First-principles data

Compound; Symmetry; System; Functional; Theoretical minimum vertical band gap [eV]; measured
α-cristobalite-like carbon dioxide (100) surface; -; 8.2 Å film; GGA-PBE; 5.093; -
sodium bismuth sulfide (11-20) surface; R-3m; 12.2 Å film; GGA-PBE; 1.743; NaBiS2 (alloy, Fm-3m): band gap 1.4 eV (nanostructure, optical absorption)
Si4H; -; sheet, with F for the outermost H; GGA-PBEsol; 1.396; -
HfZrO4; P21/m; (010) surface, 7.2 Å film; HSE06@PBE; 5.574; -
sodium niobate (11-20) surface; R3c; 5.5 Å film; GGA-PBE; 3.382; bulk NaNbO3 (Pbcm): smallest direct gap 4.45 eV (295 K, spectroscopic ellipsometry)
KMgBi; P4/nmm; -; HSE06@PBE; 1.020; band gap 0.02 eV (single crystal, 5.2 K, scanning tunnelling spectroscopy)
zinc-blende gallium nitride (110) surface; -; 4.8 Å film; LDA; 1.628; bulk GaN (zincblende, F-43m): band gap 3.27 eV (direct)
Sn2AsBr; Pmn21; 2D slab, 2 layers; GLLB-SC; 1.337; -